Simulation summary

HSEsol predicts that Sr2SnS3F2 (Pnma) has a ΔEf of -2.3 eV per atom.
optB86b-vdW predicts that vulcanite CuTe (Pmmn) has a ΔEf of 0.0 eV per atom. In the lab, it shows a formation enthalpy of -23.6 kJ/mol (powder, 298 K, emf).
r2SCAN0 predicts that Ba2HgS5 (Pnma) has a ΔEf of -1.4 eV per atom.
PBE+D3 predicts that CsCl-type FeAl has a ΔEf of -0.4 eV per atom. As measured, it has a formation enthalpy of -51.1 kJ/mol (298 K).
vdW-DF-cx gives B2 CoAl (Pm-3m) a ΔEf of -0.6 eV per atom. When it is measured, the formation enthalpy is -26 kcal/mol (298 K).
BEEF-vdW, with its ensemble's spread predicts that NaCl-type LaSe has a ΔEf of -2.0 eV per atom. When it is measured, the formation enthalpy is -398.5 kJ/mol (298.15 K, derived from measured atomisation enthalpy, Knudsen effusion mass spectrometry).
GGA-PBEsol gives YPtSb (F-43m) a ΔEf of -1.2 eV per atom.
r2SCAN0 predicts that marcasite FeTe2 (Pnnm) has a ΔEf of -0.1 eV per atom. As measured, it has a formation enthalpy of -0.249 eV/atom (298 K).
optB86b-vdW gives pyrochlore Sn2Ta2O7 a ΔEf of -2.4 eV per atom.
MS2 predicts that willemite (Zn2SiO4) has a ΔEf of -2.0 eV per atom. Measurements on it find a formation enthalpy of -1636.5 kJ/mol (willemite, 298 K).
r²SCAN predicts that CeVO4 (I41/amd) has a ΔEf of -3.2 eV per atom.
PBE+D3 gives skutterudite LaRu4Sb12 a ΔEf of -0.4 eV per atom.
r2SCAN+D4 gives chalcopyrite CuGaTe2 (I-42d) a ΔEf of -0.3 eV per atom. In the lab, it shows a formation enthalpy of -168.2 kJ/mol.
r2SCAN+D4 gives half-Heusler MnPtSn a ΔEf of -0.5 eV per atom.
HSE predicts that SbSBr (Pnma) has a ΔEf of -0.5 eV per atom.
revTPSS predicts that lacunar spinel GaNb4S8 has a ΔEf of -1.1 eV per atom.
r2SCANh gives monoclinic LaPO4 a ΔEf of -3.3 eV per atom. When LaPO4 (P21/c) is measured, the formation enthalpy is -1912.5 kJ/mol, or -3.3036 eV/atom (monoclinic, 298 K).
vdW-DF-cx predicts that kesterite Cu2ZnGeS4 (I-4) has a ΔEf of -0.5 eV per atom.
LAK predicts that scheelite LiLuF4 has a ΔEf of -4.1 eV per atom.
vdW-DF2 gives wurtzite GaN (P63mc) a ΔEf of -0.4 eV per atom. Measurements on GaN (P63mc) find a formation enthalpy of -160 kJ/mol.
PBE0 predicts that B1 LiBr has a ΔEf of -1.7 eV per atom. In experiments on it, the formation enthalpy is -83.9 kcal/mol (NaCl type, 298 K).
revPBE gives CrS (C2/c) a ΔEf of -0.5 eV per atom. Experimentally, CrS (C2/c) has a formation enthalpy of -155.6 kJ/mol (monoclinic, 298 K).
PBE+D3 gives Ni2ZrSn (Fm-3m) a ΔEf of -0.6 eV per atom.
GGA-PBE predicts that NaInTe2 (I4/mcm) has a ΔEf of -0.6 eV per atom.
r2SCAN+D4 predicts that tetragonal TlSe has a ΔEf of -0.4 eV per atom. As measured, TlSe (I4/mcm) has a formation enthalpy of -14.65 kcal/mol (298 K).
r²SCAN predicts that B2 PdAl (Pm-3m) has a ΔEf of -0.9 eV per atom. When PdAl (phase not stated) is measured, the formation enthalpy is -0.95 eV/atom.
GGA-PBEsol gives LuAu2 (I4/mmm) a ΔEf of -0.9 eV per atom.
SCAN gives orthorhombic CsPbBr3 (Pnma) a ΔEf of -1.4 eV per atom.
revPBE+D3 gives Eu2W3O12 (C2/c) (remark: D3 may have made this false) a ΔEf of -2.4 eV per atom.
r2SCAN+U gives Cu4O3 (I41/amd) a ΔEf of -0.7 eV per atom.
optB86b-vdW gives CrB-type NbB (Cmcm) a ΔEf of -0.8 eV per atom.
BLYP predicts that USi2 (I41/amd) has a ΔEf of -0.2 eV per atom. Experiment gives it a formation enthalpy of -131 kJ/mol (direct-reaction calorimetry).